Calculated properties

## Cr [Im-3m]
OFR2 results
cell volume per atom: 11.1 Å³ per atom
expt.: volume = 11.99 Å³/atom (diffraction)

## rhombohedral Rh3In4 [R-3m, #166]
mBEEF results
N(E) within ~0.2 eV of EF: 0.492 states/eV per atom

## trigonal KMnVF6 [P312, #149], biaxial ε∥ = -3%, (0001) plane
HSE06 results
calculated electronic band gap: 3.57 eV

## monoclinic C4HN5 [P2_1/c, #14], biaxial ε∥ = +1.6%, (010) plane
HSE06+D3(BJ) results
calculated smallest direct gap: 5.237 eV

## monoclinic Ti3Co2NiSi3 [Cm, #8], biaxial ε∥ = -0.75%, (001) plane
PBEsol results
cell volume per atom: 14.1 Å³ per atom

## trigonal CaMn2Sb2 [P-3m1, #164], in the CaMn2Bi2 lattice
HSE06 results
net spin moment: 1.99 μB per atom

## tetragonal YLuIn2Al4 [P4/mmm, #123]
HSE06 results
bulk elastic modulus: 72 GPa

## Al2MoO6 [P-31m]
PBEsol results
bulk elastic modulus: 249 GPa

## cubic SrMnAl3 [Pm-3m, #221]
HSE06 results
cell volume per atom: 19.9 Å³ per atom

## orthorhombic SrHfO3 [Cmcm, #63]
M08-SO results
calculated electronic band gap: 8.43 eV
expt.: SrHfO3 (cubic perovskite, Pm-3m): band gap = 6.1 eV

## Se2S [P1]
LDA results
average electron effective mass: 0.45 mₑ

## monoclinic Na6AsPS8 [Pm, #6], +2% uniaxial deformation along [001]
r2SCAN results
remark: doubtful
reciprocal of the direction-averaged inverse hole effective mass: 4.760 mₑ

## orthorhombic CdGa3 [Cmmm, #65]
r2SCAN results
remark: doubtful
mean Fermi velocity ⟨vF⟩: 12.05 10⁵ m/s

## cubic SrAg5 [F-43m, #216]
PET-OMat-S (machine-learned potential) results
ΔHf: -0.16 eV per atom

## cubic Rb2NaFeBr6 [Fm-3m, #225], in the Cs2NaFeBr6 lattice
PBEsol results
remark: doubtful
reciprocal of the direction-averaged inverse hole effective mass: 1.363 mₑ

## tetragonal Au [I4/mmm, #139]
PBEsol results
cell volume per atom: 17.4 Å³ per atom
expt.: Au (Fm-3m): volume = 16.88 Å³/atom (293 K, diffraction)

## rhombohedral NaBrF2 [R-3m, #166], biaxial ε∥ = -3.6%, (0001) plane
PBEsol results
calculated smallest direct gap: 1.193 eV

## monoclinic Hf2Ti4PtSb [Pm, #6]
HSE06 results
ΔHf: -0.50 eV per atom

## hexagonal TiNi3 [P6_3/mmc, #194]
PET-OMat-S (machine-learned potential) results
cell volume per atom: 11.7 Å³ per atom

## triclinic C16H10ZnN4O2 [P-1, #2]
LDA results
remark: doubtful
reciprocal of the direction-averaged inverse hole effective mass: 2.767 mₑ

## tetragonal SrCaCoMoO6 [P4/n, #85]
r2SCAN results
cell volume per atom: 11.9 Å³ per atom

## tetragonal YPt2B2C [I4/mmm, #139]
r2SCAN+SOC results
cell volume per atom: 12.8 Å³ per atom

## trigonal BaSrHg2P2 [P-3m1, #164]
LDA results
C33: 69.26 GPa
C44: 41.79 GPa
Voigt-Reuss-Hill Poisson ratio ν_VRH: 0.289
vL (polycrystal): 3.709 km s⁻¹
transverse elastic wave velocity in the polycrystal: 2.020 km s⁻¹
θD^el: 230.2 K

## 21R-SiC, shear strain of +6.75% between the [1-100] and [11-20] directions
HSE06 results
calculated electronic band gap: 2.09 eV
expt.: unstrained SiC (21R, R3m): band gap = 2.86 eV (4.2 K, indirect, exciton gap (exciton binding energy not added))

## monoclinic Pb2HgS2Cl2 [C2/m, #12], biaxial ε∥ = +1%, (001) plane
HSE06 results
cell volume per atom: 32.4 Å³ per atom

## monoclinic BiTeS [C2/m, #12], (001) plane strained biaxially by +2%, remaining dimensions unchanged
PBEsol results
calculated electronic band gap: 0.00 eV

## hexagonal Mn2Ge [P6_3/mmc, #194], biaxial ε∥ = +1.5%, (0001) plane
CHGNet 0.3.0 (machine-learned potential) results
elastic strain energy: 3.927 meV atom⁻¹
average in-plane normal stress (+ tensile, − compressive): 3.239 GPa

## tetragonal La2InO2 [I4/mmm, #139], biaxial ε∥ = -1.6%, (001) plane
PET-OMAD-S (machine-learned potential) results
cell volume per atom: 22.8 Å³ per atom

## L10 PdHg
r2SCAN results
cell length a: 3.056 angstrom
unit-cell parameter c: 3.781 angstrom
calculated density: 14.44 g/cm^3
mean NN distance: 2.871 angstrom
shortest center-to-vertex distance in the Hg coordination polyhedron: 2.871 angstrom
largest Hg–ligand distance in the first coordination shell: 3.056 angstrom
expt.: a = 3.02, c = 3.706 Å (potarite, tetragonal), density = 14.88 g/cm³ (potarite, measured on natural mineral)

## orthorhombic Mg2PtO4 [Cmmm, #65]
HSE06 results
calculated density: 6.619 g/cm^3
mean NN distance: 2.045 angstrom
cell length a: 5.965 angstrom
unit-cell parameter b: 8.521 angstrom
unit-cell parameter c: 3.037 angstrom
⟨dNN⟩ (Pt site, 6-fold coordination): 2.010 angstrom

## C8H12 [C2/c]
non-SCC DFTB+LJ (tight binding) results
calculated electronic band gap: 10.46 eV

## triclinic La18Ir3CoNi2 [P-1, #2]
r2SCAN results
N(E) within ~0.4 eV of EF: 1.175 states/eV per atom